Simulation summary

## alpha-BiFeO3, +0.5% biaxial strain in the (0001) plane
SevenNet-l3i5 (machine-learned potential) results
cell volume per atom: 13.0 Å³/atom
experimental value: unstrained BiFeO3 (R3c): volume 12.36 Å³/atom (296 K, diffraction)